MgPt2 [I41/amd] | vdW-DF3-opt2 | density of states within about 0.4 eV of the Fermi energy: 0.474 states/eV per atom
tetragonal Ni5Ga2Si(100) slab [I4/mmm], t_film = 7.3 Å | r²SCAN | ⟨d_NN⟩: 2.378 Å | slab thickness between the outermost nuclei: 6.044 Å | minimum distance between any two atoms: 2.295 Å
rhombohedral TaAlCoCu3 [R3m] | PBEsol (remark: doubtful: the cell and its end members may not have kept one structure) | mixing enthalpy with respect to F-43m TaAlCo4 and F-43m TaAlCu4: -36.79 meV atom⁻¹
monoclinic ordered Sc0.5Ga0.25Al0.25N [Pm] | HSE06 | calculated largest spacing between adjacent energy levels near the Fermi level: 3.805 eV | calculated gap between the highest occupied and lowest unoccupied levels: 3.805 eV
tetragonal barium copper sulfur fluoride(100) slab [P4/nmm], t_film = 16.1 Å | PBEsol | ionization potential: 3.33 eV
Sr2YTaO6 [P21/c], (010) surface, 8.8 Å film | r²SCAN | calculated E_gap: 3.98 eV [experimental value: bulk Sr2YTaO6 (P21/c): band gap 4.7 eV (powder, diffuse reflectance)]
orthorhombic BiGaO3(010) slab [Pmc21], t_film = 11.8 Å | HSE06 | electron affinity: 3.52 eV
hexagonal CaAu2Al [P63/mmc] | r²SCAN | density of states within about 0.4 eV of the Fermi energy: 0.366 states/eV per atom
rhombohedral SrHgO2 [R-3m], neutral vacancy on the mercury sublattice (V_Hg), 28-site supercell | r²SCAN | net magnetic moment of the simulation cell (spin only): 2 μB | maximum atom-resolved spin moment: 0.725 μB
Zr5Ag [P4/mmm], neutral Zr-on-Ag antisite, 24-atom cell, Ag-rich | PET-MAD-S 1.6 (machine-learned potential) | formation enthalpy: 0.72 eV
Cs2MgSnTe4 [I-42m] | PBEsol+D3(BJ) | average electron effective mass: 0.50 mₑ
InGeGaTe3 [P3m1], neutral Te vacancy (next to 3 Ga and 3 Ge), 24-atom cell | PBEsol | density of states within about 0.4 eV of the Fermi energy: 0.401 states/eV per atom
Zr2TiRuN4 [P21/m] | PBEsol | E_form: -1.33 eV/atom
triclinic Sc15Mo3N16F2 [P1], two solute atoms far from each other | r2SCAN+SOC (remark: doubtful: it includes the strain energy of another functional's geometry) | pair interaction energy (negative = attractive): 0.252 eV
WC-type niobium nitride, antimony substitutional on niobium (Sb_Nb), 1/18 substitution | LDA (remark: doubtful: it includes the strain energy of another functional's geometry) | substitution energy E_sub: 5.37 eV
cubic Y2V2O7 [Fd-3m], tantalum substitutional on vanadium (Ta_V), 1/8 substitution | MS0 | spin polarisation near the Fermi level: 99.88 % | net magnetic moment of the simulation cell (spin only): 8 μB | maximum atom-resolved spin moment: 1.310 μB
tetragonal Yb2CdS4 [I41/amd], neutral cadmium on the sulfur site (Cd_S), 28-site supercell | r²SCAN (remark: doubtful: a label or description may not fit the structure that was computed) | average outward displacement of the defect's nearest neighbors: 0.622 Å | maximum host-atom displacement: 1.699 Å
rhombohedral KYIn2Br6 [R3] | PBEsol | cell parameter a: 7.973 Å | lattice parameter c: 19.96 Å
rhombohedral RbTlI2 [R3m], lead substitutional on thallium (Pb_Tl), 1/7 substitution | r²SCAN | net magnetic moment of the simulation cell (spin only): 1 μB | maximum atom-resolved spin moment: 0.499 μB
TiCu3S4 [I-42m], neutral Ti vacancy, 32-atom cell, from the pure elements | PET-OMat-S (machine-learned potential) | formation enthalpy: 5.58 eV
orthorhombic Ca2GeP2(100) slab [Cmc21], t_film = 3.8 Å | PBEsol | ionization potential: 2.82 eV
IrRhIn2 [Fm-3m], (110) surface, 9.1 Å film | HSE06 | calculated E_gap: 0.00 eV
L21 ScCu2Ga(110) slab, t_film = 6.5 Å | HSE06 | workfunction: 4.04 eV
orthorhombic Cu5Sn(100) slab [Cmmm], t_film = 7.6 Å | HSE06 (remark: doubtful: it includes the strain energy of another functional's geometry) | surface energy γ: 1.15 J/m²